First-principles data

Within GGA-PBEsol, rhombohedral Ni4CoSi10 in R-3m (under uniaxial strain of -2.25% in the [0001] direction) is found to have a volume per atom of 12.7 Å³/atom.
cubic calcium disilicide in P4132 (keeping the SrSi2 lattice) was studied in HSE, where its computed electronic band gap equals 0.00 eV. When unstrained CaSi2 (6-layer polytype, R-3m) is measured, the band gap is 0 eV (metallic, no gap).
Within GGA-PBE, cubic zinc oxide in F-43m ((111) biaxial strain, ε = +1%) is found to have a strain energy per atom of 1.250 meV per atom and an average in-plane stress (σ_xx + σ_yy)/2 (tensile > 0) of 2.332 GPa.
Within GGA-PBE, rhombohedral TaVC2 in R-3m ((0001) biaxial strain, ε = -0.5%) is found to have an electronic density of states near the Fermi level (within about 0.2 eV) of 0.411 states/eV per atom, a mean Fermi speed of 4.845 10⁵ m/s, a strain energy per atom of 1.068 meV per atom and an average in-plane stress (σ_xx + σ_yy)/2 (tensile > 0) of -3.258 GPa.